Computed values

formula; symmetry; case; functional; remark; result; lab value
ordered VS1.75Se0.25; R3m; -; PET-OMat-S (machine-learned potential); -; mean atomic volume 18 Å³ per atom; -
In3Ga2AlAs6; Cm; -; HSEsol; -; theoretical band gap 0.8 eV; -
Cd2Zn6S7Se; Cm; +0.75% biaxial strain in the (010) plane; PBEsol; -; mean atomic volume 21 Å³ per atom; -
Pr3Ni3Pb4; I-43d; -; PBE; -; formation enthalpy -0.4 eV atom⁻¹; -
ordered MnSe0.5Te0.5; R-3m; +3.6% shear strain between [11-20] and [1-100]; PBEsol; -; theoretical band gap 0.0 eV; MnSe0.5Te0.5 (alloy, P63mc): band gap = 2.7 eV (film, UV-visible optical transmission)
Ta3SiC4; P-43m; +2% uniaxial strain along [001]; PBEsol; -; mean atomic volume 13 Å³ per atom; -
2H-MoTe2; -; -; LDA; -; directionally averaged hole effective mass (harmonic mean) 1.528 m0; -
ordered Sn0.5Ge0.5Te; Pmn21; -0.8% biaxial strain in the (010) plane; optB88-vdW; -; mean atomic volume 32 Å³ per atom; -
NiAg; Pm-3m; -; revPBE; -; "mean Fermi velocity ⟨vF⟩ 2.336 10⁵ m/s; highest spin moment of any atom 0.200 Bohr magnetons"; -
Mo2STe3; P3m1; -2% biaxial strain in the (0001) plane; LDA; -; electron effective mass 0.50 m0; -
Pd; -; -; WC; -; "electronic DOS in a window of about ±0.2 eV centered on the Fermi energy 2.130 states/eV per atom; mean Fermi velocity ⟨vF⟩ 2.970 10⁵ m/s; C11 240.1 GPa; C12 184.1 GPa; C44 83.20 GPa"; C11 = 227.1 GPa (single crystal, 300 K), C12 = 175.2 GPa (280 K), C44 = 71.37 GPa (single crystal, 293 K, ultrasonic)
Mg2GeO4; P-3m1; -0.5% biaxial strain in the (0001) plane; MACE-MPA-0 (machine-learned potential); -; mean atomic volume 11 Å³ per atom; unstrained Mg2GeO4 (Fd-3m): volume = 10.01 Å³/atom (diffraction)
TaVMoO8; Cm; -2.25% biaxial strain in the (010) plane; PBEsol; -; "longest center-to-vertex distance in the Ta coordination polyhedron 2.043 angstrom; perpendicular strain ε⊥ along the (010) normal 1.235 %"; -
InGa2N3; I-4m2; +2% uniaxial strain along [001]; PBE+D3(BJ); -; lowest Γ-point phonon frequency excluding acoustic modes (imaginary reported as negative) 113.2 1/cm; -
ScSbO4; Cmmm; +3.6% shear strain between [001] and [010]; mBJ; doubtful: the differences between the cells may be largely numerical noise or rounding; directionally averaged hole effective mass (harmonic mean) 2.247 m0; -
Mg3CdZn2O6; P3m1; at 7.5 GPa; PBEsol; -; mean atomic volume 10 Å³ per atom; -